Simulation summary

r²SCAN predicts that AlW4 (I4/m, #87) has a cell length a of 7.014 angstrom, a lattice parameter c of 3.181 angstrom, a density of 16.18 g/cm³, a mean nearest-neighbor separation of 2.686 angstrom and an average distance d_avg from Al to the 14 nearest atoms of 2.917 angstrom. HSE predicts that Fe substituting for B in w-BN (P63mc) (1 in 36) has a cell length a of 2.556 angstrom, a lattice parameter c of 4.223 angstrom, an avg. dopant–NN distance (4 neighbors) of 1.812 angstrom and a ΔV/V (per-atom volumes) of 2.493 %. GGA-PBEsol predicts that a (100) film of LaTaGe (about 8 Å thick (on the ordered crystal's own axes)) has a cell length a of 4.033 angstrom, a b of 8.318 angstrom, a mean nearest-neighbor separation of 2.794 angstrom and a vertical distance between the top and bottom atoms of 6.328 angstrom. GGA-PBEsol predicts that Nb2GaN (P63/mmc, #194) has a cell length a of 3.124 angstrom, a lattice parameter c of 13.19 angstrom, a density of 8.028 g/cm³, a mean nearest-neighbor separation of 2.308 angstrom and a smallest interatomic separation of 2.145 angstrom. r²SCAN predicts that LiSr3NbO6 (R-3c, #167) has a cell length a of 9.813 angstrom and a lattice parameter c of 11.18 angstrom. As measured, LaYO3 (Pnma) has a = 5.89, b = 6.086, c = 8.511 Å (orthorhombic perovskite, Pbnm setting, on the paper's own axes). r²SCAN predicts that orthorhombic lanthanum yttrium oxide (Pnma, #62) has a cell length a of 6.087 angstrom, a b of 8.523 angstrom, a lattice parameter c of 5.881 angstrom, a density of 6.004 g/cm³, a mean nearest-neighbor separation of 2.276 angstrom and an average distance d_avg from Y to the 6 nearest atoms of 2.264 angstrom. GGA-PBEsol predicts that Na substituting for Ba (site 1 of 3) in Ba5Ta4O15 (P-3m1) (1 in 5) has a cell length a of 5.730 angstrom, a lattice parameter c of 11.69 angstrom, an avg. dopant–NN distance (12 neighbors) of 2.830 angstrom and a ΔV/V (per-atom volumes) of -1.753 %. r²SCAN gives BaSrMgIn (F-43m, #216) a cell length a of 8.407 angstrom.